Experiment gives YS (Fm-3m) a shear modulus of 48.88 GPa (single crystal, isotropic average of ultrasonic single-crystal elastic constants), a Young's modulus of 125.5 GPa (single crystal, isotropic average of ultrasonic single-crystal elastic constants), a C11 of 250 GPa, a C12 of 20 GPa, a C44 of 30 GPa and a Poisson's ratio of 0.284 (single crystal, isotropic average of ultrasonic single-crystal elastic constants).
Q: What does MACE-MPA-0 (machine-learned potential) give for rock-salt yttrium monosulphide [No. 225]?
A: The shear modulus (VRH average) is 47.90 GPa, the isotropic Young's modulus in the Voigt–Reuss–Hill (VRH) scheme is 122.0 GPa, the single-crystal elastic constant C11 is 216.8 GPa, the single-crystal elastic constant C12 is 26.31 GPa, the single-crystal elastic constant C44 is 29.07 GPa and the ν (Hill average) is 0.274.

Q: What does SevenNet-0+D3(BJ) (machine-learned potential) give for strontium nitride hydride [No. 166] (+2.4% strain along [11-20], no Poisson relaxation)?
A: The E_strain is 2.677 meV atom⁻¹ and the axial stress under uniaxial loading (tensile positive) is 1.823 GPa.

Task: estimate the GGA-PBEsol result for IrCu intermetallic [No. 187].
Answer: bulk modulus B 267 GPa

As measured, ZrC (Fm-3m) has a volume of 12.98 Å³/atom (298 K, diffraction).
Task: estimate the GGA-PBEsol result for rock-salt zirconium(IV) carbide.
Answer: mean atomic volume 13 Å³ per atom